First-principles data

Formula, Symmetry, lab value, Functional, Result
SnFeHf, "P-62m, no. 189", -, r²SCAN, largest spin magnetic moment in an atom-centered sphere 2.10 μ_B
HfCe2K3S6, "C2/m, no. 12", -, r²SCAN+rVV10, largest spin magnetic moment in an atom-centered sphere 1.03 μ_B
InScMnSe3, "P21/m, no. 11", -, r²SCAN+rVV10, largest spin magnetic moment in an atom-centered sphere 4.06 μ_B
FeGe2 (iron digermanide), "C2/m, no. 12", "FeGe2 (tetragonal Al2Cu type, I4/mcm): ordered moment = 1.2 μB (for Fe)", r²SCAN, largest spin magnetic moment in an atom-centered sphere 1.69 μ_B
V4LaCa3O12, "Pm, no. 6", -, r²SCAN+U, largest spin magnetic moment in an atom-centered sphere 0.96 μ_B; mean spin-splitting energy over the uppermost 1 eV of the occupied bands 0.004 eV; avg. spin splitting (CBM to CBM + 1 eV) 0.003 eV; energy of the most stable non-altermagnetic spin configuration with respect to the most stable altermagnetic one 12 meV per magnetic atom
IrNi2Cr, "Pmm2, no. 25", -, r²SCAN, largest spin magnetic moment in an atom-centered sphere 2.18 μ_B
Pd6Mn5Mg, "Cmmm, no. 65", -, r²SCAN, largest spin magnetic moment in an atom-centered sphere 4.14 μ_B
Sn2Ga3FeY3, "P-62m, no. 189", -, r²SCAN, largest spin magnetic moment in an atom-centered sphere 2.18 μ_B
InNiCu2S4, "I-42m, no. 121", -, r²SCAN, largest spin magnetic moment in an atom-centered sphere 1.26 μ_B
GaNi4Fe, "C2/m, no. 12", -, r²SCAN, largest spin magnetic moment in an atom-centered sphere 3.08 μ_B
UTlS3, "Pm-3m, no. 221", -, r²SCAN+rVV10, largest spin magnetic moment in an atom-centered sphere 1.19 μ_B
ZnCo2V2, "P4/mbm, no. 127", -, r²SCAN, largest spin magnetic moment in an atom-centered sphere 0.75 μ_B; mean spin-splitting energy over the uppermost 1 eV of the occupied bands 0.054 eV; avg. spin splitting (CBM to CBM + 1 eV) 0.057 eV; maximum spin polarisation of the current 9 %
Mn4MgSi8O22, "P1, no. 1", -, r²SCAN+U, largest spin magnetic moment in an atom-centered sphere 4.08 μ_B
Al5Fe6V, "P2/m, no. 10", -, r²SCAN, largest spin magnetic moment in an atom-centered sphere 2.08 μ_B; energy of the most stable non-altermagnetic spin configuration with respect to the most stable altermagnetic one -30 meV per magnetic atom
NbAmO4, "P2/c, no. 13", -, r²SCAN, largest spin magnetic moment in an atom-centered sphere 5.45 μ_B
CuSO4·H2O, "P-1, no. 2", -, r²SCAN+U, largest spin magnetic moment in an atom-centered sphere 0.77 μ_B